DFT results

GFN1-xTB (tight binding) predicts that SiGe7 in Cm (-2% biaxial strain in the (010) plane) has a D(E) averaged from about 0.2 eV below to about 0.2 eV above EF of 0.068 states/eV per atom, an energy relative to the unstrained structure of 7.898 meV/atom and an average in-plane normal stress (+ tensile, − compressive) of -2.510 GPa.

DFT-PBEsol gives CaFeCoSb2 in I-4m2 (remark: not the ground state) a D(E) averaged from about 0.2 eV below to about 0.2 eV above EF of 0.954 states/eV per atom, an electron spin polarization in an energy window around EF of -20.72 % and a max. atomic spin moment ms of 1.842 Bohr magnetons.

DFT-r2SCAN gives rock-salt VC in Fm-3m a D(E) averaged from about 0.2 eV below to about 0.2 eV above EF of 0.548 states/eV per atom, a Fermi velocity averaged over the Fermi surface of 4.824 10⁵ m/s, an isotropic shear modulus μ (Hill approximation) of 232.5 GPa, a polycrystalline Young's modulus (Hill) of 562.2 GPa, a C11 of 670.0 GPa and a C12 of 147.7 GPa. In the lab, VC (Fm-3m) shows a shear modulus of 159 GPa and a Young's modulus of 430 GPa (polycrystal, ultrasonic).

optB88-vdW predicts that ZrTi3Si4 in Pm (shear strain of +5.4% between the [100] and [010] directions) has a D(E) averaged from about 0.2 eV below to about 0.2 eV above EF of 0.325 states/eV per atom.

r2SCAN+rVV10 predicts that WZrS3Se in P3m1 (remark: doubtful) has a D(E) averaged from about 0.2 eV below to about 0.2 eV above EF of 0.210 states/eV per atom.

DFT-PBEsol predicts that HfTaNb2N4 in P3m1 (lattice parameters set to TiTaNb2N4 values) has a D(E) averaged from about 0.2 eV below to about 0.2 eV above EF of 0.242 states/eV per atom.

rSCAN gives α-NiS in P63/mmc a D(E) averaged from about 0.2 eV below to about 0.2 eV above EF of 0.655 states/eV per atom and a Fermi velocity averaged over the Fermi surface of 3.329 10⁵ m/s.

rev-vdW-DF2 predicts that AuGa2 in Fm-3m has a D(E) averaged from about 0.2 eV below to about 0.2 eV above EF of 0.326 states/eV per atom and a Fermi velocity averaged over the Fermi surface of 11.10 10⁵ m/s.